Al3 Cu2 Rh1 in P4/mmm by PBEsol => average volume per atom 13.0 Å³/atom
C5 Ta4 Ti1 in Immm by r²SCAN => average volume per atom 11.0 Å³/atom
Cd1 Pb2 S3 in Cmcm by HSE06 => average volume per atom 24.7 Å³/atom
Bi1 Cu1 F2 S1 in Cmcm by PET-OMAD-S (machine-learned potential) => average volume per atom 17.4 Å³/atom
Mg2 Pd9 Ta1 in P4/mmm by PBEsol => average volume per atom 14.9 Å³/atom
Ag1 Al4 Co2 Cu1 in C222 by MS-B86bl => average volume per atom 13.1 Å³/atom
Pd2Bi in Cmc21 by PBEsol => average volume per atom 18.5 Å³/atom
Mg2ZnHgSe4 in Cm by PBEsol => average volume per atom 25.8 Å³/atom
Au1 Ta2 in Fmmm by PBEsol => average volume per atom 17.2 Å³/atom
C1 Hf2 N1 in P4/nmm by MACE-MPA-0 (machine-learned potential) => average volume per atom 12.1 Å³/atom
Ru4 Si3 Ti1 in Pmmm by MACE-MPA-0 (machine-learned potential) => average volume per atom 12.9 Å³/atom
MgPdGa in I4mm by PBEsol => average volume per atom 15.8 Å³/atom
Sc4 Se1 Te1 in Cmcm by PBEsol => average volume per atom 20.4 Å³/atom
Ba3Au4Cu2 in C2/m by r²SCAN => average volume per atom 27.2 Å³/atom
RbKN6 in I422 by r²SCAN => average volume per atom 17.5 Å³/atom
NaAuO2 in Cmcm by PBEsol => average volume per atom 14.9 Å³/atom
scheelite-type ScVO4 in I41/a by r²SCAN => average volume per atom 10.4 Å³/atom; vs expt.: ScVO4 (I41/amd): volume = 11.72 Å³/atom (diffraction)
Sn2 Sr1 Te3 in Immm by HSE06 => average volume per atom 34.2 Å³/atom
NaInO2 in R-3m by PBEsol => average volume per atom 12.5 Å³/atom
Ir5 Ru1 Si4 Ta2 in I4/mmm by HISS => average volume per atom 13.5 Å³/atom
Pd1 V1 in Pnma by MEAM (force field) => average volume per atom 14.3 Å³/atom
Ca2 N1 P3 Sn1 Zr1 in Pm by GAM => average volume per atom 20.6 Å³/atom
Mg1 Pd2 Zn1 in P4/mmm by PET-OMat-S (machine-learned potential) => average volume per atom 15.2 Å³/atom
Al4 In1 N2 P3 in R3m by r²SCAN => average volume per atom 17.2 Å³/atom
α-Li2IrO3 in C2/m by r²SCAN => average volume per atom 8.9 Å³/atom
Mg4 Pd3 Pt5 Zr4 in Cm by HSE06 => average volume per atom 17.8 Å³/atom
Au1 Ga1 in Pnma by r²SCAN => average volume per atom 17.7 Å³/atom; vs expt.: volume = 17.14 Å³/atom (diffraction)
Ba1 Mg12 Sr1 Zn8 in P-6m2 by BEEF-vdW => average volume per atom 22.4 Å³/atom
Mn1 Os1 Ta2 in P4/mmm by MACE-MPA-0 (machine-learned potential) => average volume per atom 15.1 Å³/atom
Al2 Nb1 Ni1 Ru2 in Amm2 by r²SCAN => average volume per atom 13.8 Å³/atom
Ge1 Hf2 Si3 Ta4 in Amm2 by PET-MAD-S 1.6 (machine-learned potential) => average volume per atom 16.5 Å³/atom
Cd2HgSeTe2 in I-4m2 by r²SCAN => average volume per atom 33.1 Å³/atom